Simulation summary

Compound & Symmetry & Case & Functional & Remark & Result & experiment \\
\hline
Mg$_{2}$Ag$_{5}$ & No. 71 & - & SevenNet-0 (machine-learned potential) & - & formation energy -0.09 eV/atom & - \\
CaSn(010) & No. 63 & 22.9-Å-thick slab & LDA & doubtful: it includes the strain energy of another functional's geometry & surface formation energy 0.52 J m⁻² & - \\
Zr$_{2}$CN & No. 166 & - & PBEsol & - & formation energy -1.50 eV/atom & - \\
BaNCSCl & No. 11 & point defect As$_\text{C}$, dopant: As, 12.5% & PBEsol & - & calculated maximum bandgap in the neighbourhood of the Fermi energy 1.599 eV; calculated gap between the highest occupied and lowest unoccupied levels 0.708 eV & - \\
TaNbO$_{5}$(010) & No. 8 & 9.6-Å-thick slab & PBEsol & doubtful: it includes the strain energy of another functional's geometry & surface formation energy 0.93 J m⁻² & - \\
CuRh$_{2}$N$_{2}$Cl$_{2}$ & No. 160 & neutral point defect Rh$_\text{Cu}$ (3-fold site), calculated in a cell of 28 atoms & PBEsol & - & density of states within about 0.4 eV of the Fermi energy 0.467 states/eV per atom & - \\
ordered Sn$_{0.25}$Si$_{0.75}$O$_{2}$ & No. 65 & neutral point defect Vac$_\text{O}$ (next to 1 O, 2 Si and 1 Sn), vs. pure elements, 24 atoms/cell & r2SCAN & doubtful: it includes the strain energy of another functional's geometry & E$_{form}$ 4.31 eV & - \\
Nb5V2 & C2/m & (100) surface, 9.3 Å film & r2SCAN & - & calculated band gap 0.00 eV & - \\
Cd3ZnTe3Se & R3m & - & SevenNet-0 (machine-learned potential) & - & arithmetic mean of the Voigt and Reuss shear moduli 9.76 GPa; Young's modulus (Voigt–Reuss–Hill average) 26.81 GPa; maximum phonon frequency at Γ (simulation cell) 162.0 cm⁻¹; E$_{mix}$ (ref. Cd$_{3}$ZnSe$_{4}$ and Cd$_{3}$ZnTe$_{4}$, both P$\bar{4}$3m) 7.189 meV per atom; Poisson's ratio (Voigt–Reuss–Hill average) 0.374; polycrystalline P-wave velocity 2.979 km/s & - \\
MgCd$_{2}$Te$_{3}$(11$\bar{2}$0) & No. 156 & 7.0-Å-thick slab & r2SCAN+D4 & - & EA 3.53 eV & - \\
IrPtO4 & P-421m & (100) surface, 9.1 Å film & PBE & - & mean nearest-neighbour distance 1.971 Å; extent of the slab's atomic coordinates along the surface normal 9.004 Å; separation of the closest pair of atoms 1.926 Å & - \\
3R-MoS$_{2}$ & No. 160 & - & optB88-vdW & - & formation energy -1.15 eV/atom & MoS2 (P63/mmc): formation enthalpy = -275.4 kJ/mol (298 K) \\
WCuAl$_{4}$(110) & No. 67 & 4.5-Å-thick slab & PET-MAD-S 1.6 (machine-learned potential) & - & surface formation energy 1.45 J m⁻² & - \\
Co$_{2}$Al$_{5}$ & No. 12 & - & MACE-MPA-0 (machine-learned potential) & - & formation energy -0.30 eV/atom & Co2Al5 (ε, P63/mmc): formation enthalpy = -294 kJ/mol, or -0.435 eV/atom \\
BiSbSeTe$_{2}$ & No. 1 & point defect Pb$_\text{Bi}$ (next to 1 Se and 5 Te), substituted fraction x = 1/6 & r2SCAN & doubtful: it includes the strain energy of another functional's geometry & energy of substitution -0.04 eV & - \\
TaW$_{2}$N$_{3}$(11$\bar{2}$0) & No. 187 & 8.7-Å-thick slab & r2SCAN+SOC & - & work function Φ 4.54 eV & - \\
CoAl$_{2}$O$_{4}$ & No. 227 & neutral point defect Vac$_\text{O}$, calculated in a cell of 28 atoms & LDA & - & M$_{tot}$ per cell 0.063 μ_B; largest local magnetic moment (spin contribution) 2.423 μ_B & - \\
Si2CGe & P3m1 & (11-20) surface, 3.4 Å film & PBE & doubtful: it includes the strain energy of another functional's geometry & surface formation energy 0.33 J m⁻² & - \\
Ag$_{2}$ZnSnS$_{4}$ & No. 31 & point defect Sb$_\text{S}$ (site 1 of 3), substituted fraction x = 1/16 & HSE06+D3(BJ)-ATM & - & calculated maximum bandgap in the neighbourhood of the Fermi energy 0.816 eV; calculated gap between the highest occupied and lowest unoccupied levels 0.816 eV; M$_{tot}$ per cell 1 μ_B; largest local magnetic moment (spin contribution) 0.203 μ_B & - \\
Y$_{2}$Sc$_{3}$Al$_{2}$InN$_{8}$ & No. 25 & - & r2SCAN & - & calculated band gap 1.09 eV & - \\
orthorhombic BaI$_{2}$(001) & - & 21.7-Å-thick slab & rSCAN & doubtful: it includes the strain energy of another functional's geometry & surface formation energy 0.16 J m⁻² & - \\
Ga$_{2}$AlInO$_{6}$ & No. 146 & point defect Cd$_\text{Ga}$ (site 2 of 2), substituted fraction x = 1/8 & PBEsol & - & lattice parameter along the a axis 5.110 Å; lattice parameter c 13.80 Å; average distance from the dopant site to its 6 nearest neighbors 2.243 Å; lattice volume change on a per-atom basis 2.448 % & - \\
ordered Hf$_{0.5}$Zr$_{0.5}$S$_{2}$ & No. 11 & - & PBE+D3(BJ) & doubtful & electron effective mass 0.59 m0 & - \\
TlGaTe2 & I4/mcm & - & MACE-MPA-0 (machine-learned potential) & - & V/N 32.6 Å³/atom & volume = 30.48 Å³/atom (diffraction) \\